{"formula": "ordered In0.8Al0.2As0.4Sb0.6", "sg": "R3m", "xc": "PBEsol", "unit-cell parameter a [Å]": 4.436, "unit-cell edge length c [Å]": 54.42, "D_calc [g/cm³]": 5.380, "mean nearest-neighbor separation [Å]": 2.692}
{"formula": "ordered InTe0.25Se0.25S0.5", "case": "ultrathin sheet, -2% in-plane uniaxial strain perpendicular to the shortest lattice vector", "xc": "r2SCAN", "unit-cell parameter a [Å]": 4.064, "b lattice parameter [Å]": 6.814, "mean nearest-neighbor separation [Å]": 2.581, "distance between the outermost atomic planes [Å]": 5.647, "minimum first-shell distance around Te [Å]": 2.807, "distance from tellurium to the furthest atom in its first coordination sphere [Å]": 2.809}
{"formula": "ScInGa2O6", "sg": "R3", "xc": "PBEsol", "unit-cell parameter a [Å]": 5.192, "unit-cell edge length c [Å]": 14.04, "D_calc [g/cm³]": 6.008, "mean nearest-neighbor separation [Å]": 1.977, "minimum first-shell distance around Ga [Å]": 1.948, "distance from gallium to the furthest atom in its first coordination sphere [Å]": 2.074}
{"formula": "ordered Hf0.75Zr0.25O2", "sg": "Amm2", "xc": "r2SCAN", "unit-cell parameter a [Å]": 3.572, "b lattice parameter [Å]": 7.141, "unit-cell edge length c [Å]": 10.37, "D_calc [g/cm³]": 9.472, "mean nearest-neighbor separation [Å]": 2.056}
{"formula": "CoAuIn2", "sg": "Cmmm", "case": "biaxial ε_∥ = +1%, (100) plane", "xc": "PBE", "unit-cell parameter a [Å]": 5.495, "b lattice parameter [Å]": 9.713, "unit-cell edge length c [Å]": 9.369, "D_calc [g/cm³]": 9.674, "mean nearest-neighbor separation [Å]": 2.760, "minimum first-shell distance around Au [Å]": 2.747}
{"formula": "RhPtP2F2", "sg": "P3m1", "case": "at 1.5 GPa", "xc": "rev-vdW-DF2", "unit-cell parameter a [Å]": 3.343, "unit-cell edge length c [Å]": 9.690, "D_calc [g/cm³]": 7.046, "mean nearest-neighbor separation [Å]": 2.289, "average of the 6 shortest interatomic distances from the Rh site [Å]": 2.277}
{"formula": "GdInOSe2", "sg": "P4/nmm", "xc": "PBE+U", "unit-cell parameter a [Å]": 4.038, "unit-cell edge length c [Å]": 13.60}
{"formula": "In2AlAs3", "sg": "P3m1", "xc": "PBEsol", "unit-cell parameter a [Å]": 4.204, "unit-cell edge length c [Å]": 10.29, "D_calc [g/cm³]": 5.073, "mean nearest-neighbor separation [Å]": 2.540, "minimum first-shell distance around In [Å]": 2.601, "distance from indium to the furthest atom in its first coordination sphere [Å]": 2.638}
{"formula": "wolframite NiWO4", "case": "biaxial ε_∥ = -1%, (100) plane", "xc": "PBEsol", "unit-cell parameter a [Å]": 4.584, "b lattice parameter [Å]": 5.569, "unit-cell edge length c [Å]": 4.858, "D_calc [g/cm³]": 8.209, "mean nearest-neighbor separation [Å]": 1.882, "minimum first-shell distance around O [Å]": 1.821, "measured": "NiWO4 (monoclinic wolframite, P2/c): a = 4.599, c = 4.907 Å (diffraction, on the paper's own axes)"}
{"formula": "ordered Ga0.75Al0.25P0.5As0.5", "sg": "Pm", "xc": "PBE", "unit-cell parameter a [Å]": 5.613, "b lattice parameter [Å]": 3.976, "unit-cell edge length c [Å]": 7.960, "D_calc [g/cm³]": 4.186, "mean nearest-neighbor separation [Å]": 2.405, "β (conventional cell) [degrees]": 90.03}
{"formula": "ordered GaTe0.25Se0.5S0.25", "sg": "P3m1", "xc": "PBE+D3(BJ)", "unit-cell parameter a [Å]": 3.816, "unit-cell edge length c [Å]": 15.99, "D_calc [g/cm³]": 4.911, "mean nearest-neighbor separation [Å]": 2.472, "minimum first-shell distance around Ga [Å]": 2.420, "distance from gallium to the furthest atom in its first coordination sphere [Å]": 2.611}
{"formula": "CaAgCoAs2", "sg": "I-4m2", "case": "biaxial ε_∥ = -1%, (001) plane", "xc": "PBE", "unit-cell parameter a [Å]": 4.142, "unit-cell edge length c [Å]": 11.13, "D_calc [g/cm³]": 6.205, "mean nearest-neighbor separation [Å]": 2.673, "minimum first-shell distance around Co [Å]": 2.539, "distance from cobalt to the furthest atom in its first coordination sphere [Å]": 2.539}
{"formula": "MgSnN2", "sg": "R3m", "xc": "PBEsol", "unit-cell parameter a [Å]": 3.405, "unit-cell edge length c [Å]": 16.81, "D_calc [g/cm³]": 5.048, "mean nearest-neighbor separation [Å]": 2.047, "minimum first-shell distance around Mg [Å]": 2.064, "distance from magnesium to the furthest atom in its first coordination sphere [Å]": 2.141}
{"formula": "ordered Ca0.5Sr0.5HfO3", "sg": "P4/mmm", "case": "pressure: 12 GPa", "xc": "LDA", "unit-cell parameter a [Å]": 3.979, "unit-cell edge length c [Å]": 7.958, "D_calc [g/cm³]": 7.652, "mean nearest-neighbor separation [Å]": 2.149, "average of the 12 shortest interatomic distances from the Ca site [Å]": 2.798}
{"formula": "GdTlO2", "sg": "Pnma", "xc": "PBE+U", "unit-cell parameter a [Å]": 12.09, "b lattice parameter [Å]": 3.534, "unit-cell edge length c [Å]": 6.860}
{"formula": "Zn3S2Se", "sg": "P3m1", "case": "biaxial ε_∥ = +2.4%, (11-20) plane", "xc": "PBE", "unit-cell parameter a [Å]": 3.975, "unit-cell edge length c [Å]": 9.837, "D_calc [g/cm³]": 4.271, "mean nearest-neighbor separation [Å]": 2.404, "minimum first-shell distance around Se [Å]": 2.457, "distance from selenium to the furthest atom in its first coordination sphere [Å]": 2.524}
{"formula": "paraelectric LiNbO3", "xc": "PBEsol", "unit-cell parameter a [Å]": 5.184, "unit-cell edge length c [Å]": 13.64, "D_calc [g/cm³]": 4.642, "mean nearest-neighbor separation [Å]": 1.972, "smallest separation between any niobium atom and another atom [Å]": 1.979, "measured": "a = 5.138, c = 13.499 Å (diffraction); LiNbO3 (trigonal, R3c): density 4.64 g/cm³ (X-ray density)"}
{"formula": "Au2AgIn2", "sg": "P3m1", "case": "+4.5% biaxial strain in the (0001) plane", "xc": "PBE+D3(BJ)", "unit-cell parameter a [Å]": 3.182, "unit-cell edge length c [Å]": 23.22, "D_calc [g/cm³]": 11.93, "mean nearest-neighbor separation [Å]": 2.887, "minimum first-shell distance around Au [Å]": 2.825, "distance from gold to the furthest atom in its first coordination sphere [Å]": 3.182}
{"formula": "Sr2HfTiO6", "sg": "Amm2", "xc": "PBE", "unit-cell parameter a [Å]": 8.001, "b lattice parameter [Å]": 5.765, "unit-cell edge length c [Å]": 5.819, "D_calc [g/cm³]": 6.156, "mean nearest-neighbor separation [Å]": 2.087}
{"formula": "CaCH2O3Cl", "sg": "C2/m", "case": "-1% biaxial strain in the (001) plane", "xc": "r2SCAN", "unit-cell parameter a [Å]": 9.708, "b lattice parameter [Å]": 7.255, "unit-cell edge length c [Å]": 6.904, "D_calc [g/cm³]": 2.460, "mean nearest-neighbor separation [Å]": 1.408, "minimum first-shell distance around C [Å]": 1.259, "measured": "CaCH2O3Cl (C2/m): b = 7.38 Å (single crystal, 297 K, single-crystal X-ray diffraction, on the paper's own axes)"}
{"formula": "Sn2Pb3Si3", "sg": "Pm", "case": "biaxial ε_∥ = -2.4%, (001) plane", "xc": "PBE", "unit-cell parameter a [Å]": 7.447, "b lattice parameter [Å]": 3.880, "unit-cell edge length c [Å]": 8.600, "D_calc [g/cm³]": 6.303, "mean nearest-neighbor separation [Å]": 2.582, "minimum first-shell distance around Si [Å]": 2.339}
{"formula": "ordered Mg0.6Cd0.2Hg0.2S0.2Se0.8", "sg": "Pm", "case": "biaxial ε_∥ = +2.4%, (001) plane", "xc": "PBEsol", "unit-cell parameter a [Å]": 7.466, "b lattice parameter [Å]": 4.328, "unit-cell edge length c [Å]": 16.92, "D_calc [g/cm³]": 4.504, "mean nearest-neighbor separation [Å]": 2.566, "minimum first-shell distance around Cd [Å]": 2.608}
{"formula": "BaSr2Ti3O9", "sg": "P-3m1", "xc": "PBEsol", "unit-cell parameter a [Å]": 5.548, "unit-cell edge length c [Å]": 6.789, "D_calc [g/cm³]": 5.506, "mean nearest-neighbor separation [Å]": 2.118, "minimum first-shell distance around O [Å]": 1.959, "distance from oxygen to the furthest atom in its first coordination sphere [Å]": 1.966}
{"formula": "PbZrO3", "sg": "Amm2", "case": "-0.8% uniaxial strain parallel to [100]", "xc": "PBE", "unit-cell parameter a [Å]": 4.120, "b lattice parameter [Å]": 5.929, "unit-cell edge length c [Å]": 6.083, "D_calc [g/cm³]": 7.743, "mean nearest-neighbor separation [Å]": 2.101, "minimum first-shell distance around Pb [Å]": 2.364, "measured": "PbZrO3 (Amm2): a = 4.134, b = 5.89, c = 5.897 Å (diffraction, on the paper's own axes); unstrained PbZrO3 (Pbam): density 8.3 g/cm³"}
{"formula": "ZrGeTe", "sg": "P4/nmm", "case": "+1.2% uniaxial strain parallel to [001]", "xc": "PBE+D3(BJ)", "unit-cell parameter a [Å]": 3.831, "unit-cell edge length c [Å]": 8.595, "D_calc [g/cm³]": 7.671, "mean nearest-neighbor separation [Å]": 2.838, "minimum first-shell distance around Te [Å]": 2.937, "distance from tellurium to the furthest atom in its first coordination sphere [Å]": 3.404, "measured": "unstrained ZrGeTe (P4/nmm): a = 3.866, c = 8.599 Å (diffraction); unstrained ZrGeTe (tetragonal, P4/nmm): density 7.51 g/cm³ (directly measured, not X-ray)"}
{"formula": "Sr2MnO4", "sg": "I4/mmm", "xc": "r2SCAN", "unit-cell parameter a [Å]": 3.787, "unit-cell edge length c [Å]": 12.52, "D_calc [g/cm³]": 5.443, "mean nearest-neighbor separation [Å]": 2.084, "minimum first-shell distance around O [Å]": 1.894, "distance from oxygen to the furthest atom in its first coordination sphere [Å]": 1.942, "measured": "a = 3.787, c = 12.496 Å (β, K2NiF4 type)"}
{"formula": "ordered SnS0.5Se1.5", "case": "ultrathin sheet", "xc": "r2SCAN", "unit-cell parameter a [Å]": 6.571, "b lattice parameter [Å]": 7.589, "mean nearest-neighbor separation [Å]": 2.649, "distance between the outermost atomic planes [Å]": 3.183}
{"formula": "InGa2P2As", "sg": "Imm2", "xc": "PBE", "unit-cell parameter a [Å]": 4.032, "b lattice parameter [Å]": 12.18, "unit-cell edge length c [Å]": 5.743, "D_calc [g/cm³]": 4.606, "mean nearest-neighbor separation [Å]": 2.435}
{"formula": "PtAl2", "sg": "I4/mmm", "case": "biaxial ε_∥ = -1%, (001) plane", "xc": "PBE", "unit-cell parameter a [Å]": 3.376, "unit-cell edge length c [Å]": 7.950, "D_calc [g/cm³]": 9.127, "mean nearest-neighbor separation [Å]": 2.611, "minimum first-shell distance around Pt [Å]": 2.689, "distance from platinum to the furthest atom in its first coordination sphere [Å]": 2.712, "measured": "unstrained PtAl2 (Fm-3m): density 7.963 g/cm³ (X-ray)"}
{"formula": "BaTiO3", "sg": "C2221", "xc": "PBE", "unit-cell parameter a [Å]": 5.852, "b lattice parameter [Å]": 10.01, "unit-cell edge length c [Å]": 14.14, "D_calc [g/cm³]": 5.610, "mean nearest-neighbor separation [Å]": 2.086, "minimum first-shell distance around O [Å]": 1.856, "measured": "BaTiO3 (phase not stated): density 5.9873 g/cm³ (powder, X-ray density, calcined at 900 C, X-ray diffraction)"}
{"formula": "La2CoHfO6", "sg": "P4/mmm", "xc": "PBEsol", "unit-cell parameter a [Å]": 3.975, "unit-cell edge length c [Å]": 7.837, "D_calc [g/cm³]": 8.196, "mean nearest-neighbor separation [Å]": 2.080}
{"formula": "cubic CsPbF3", "xc": "PBEsol", "unit-cell parameter a [Å]": 4.815, "D_calc [g/cm³]": 5.909, "mean nearest-neighbor separation [Å]": 2.607, "measured": "a = 4.81 Å (perovskite, high-temperature form), density 6 g/cm³"}